DFT results

r²SCAN gives CsNbOBrCl3 [P1] a calculated band gap of 2.6 eV.
PBE0 predicts that Cu$_2$NiSiO$_4$ [P2/m, no. 10] (-1.6% uniaxial strain parallel to [001]) has a frequency of the lowest Γ-point optical mode (negative values denote imaginary frequencies) of 107.7 cm-1.
PET-OMat-S (machine-learned potential) gives SiS2 [Pnnm] a mean atomic volume of 18 Å^3/atom. As measured, SiS2 (I-42d) has a volume of 21.34 Å³/atom (diffraction).
GFN1-xTB (tight binding) predicts that InAlP$_2$ [P-4m2, no. 115] (under 1 GPa pressure) (remark: without LO-TO splitting) has an ω$_{max}$(Γ) of 384 cm-1.
PBEsol gives LiBeP [R-3m, no. 166] an electron effective mass m* of 0.32 mₑ.
PBEsol predicts that FrLi$_3$S$_2$ [P-3m1, no. 164] has an E$_{form}$ of -1.0 eV atom⁻¹.
PET-OMAD-S (machine-learned potential) predicts that RuCuAl6 [Fm-3m] has a longitudinal sound speed in the polycrystalline material of 6.240 km/s, a shear sound speed (polycrystalline) of 2.990 km/s and a Θ$_D$ (elastic) of 413.0 K.
r2SCAN+rVV10 predicts that MgCd$_7$SSe$_7$ [P3m1, no. 156] has an electron effective mass m* of 0.12 mₑ.
HSE06 predicts that Na$_2$TlCl$_3$ [Immm, no. 71] (remark: without LO-TO splitting) has an ω$_{max}$(Γ) of 170 cm-1.
PET-OMAD-S (machine-learned potential) predicts that RbLiMgSe2 [I-4m2] has an elastic tensor component C$_{44}$ of 8.49 GPa, a ν$_H$ of 0.257, a longitudinal sound speed in the polycrystalline material of 3.427 km/s, a shear sound speed (polycrystalline) of 1.959 km/s and a Θ$_D$ (elastic) of 220.2 K.
r²SCAN gives FrAuSe [Cmcm, no. 63] a cell parameter a of 7.407 Å, a b lattice parameter of 8.820 Å, a c-axis lattice parameter of 7.108 Å, a theoretical density of 7.137 g cm⁻³, a mean nearest-neighbor separation of 2.858 Å and an average distance d$_{avg}$ from Se to the 2 nearest atoms of 2.437 Å.
HSE06 predicts that WTlOBr$_4$ [C2/m, no. 12] has a DOS near E$_F$ (about ±0.2 eV) of 0.504 states/eV per atom.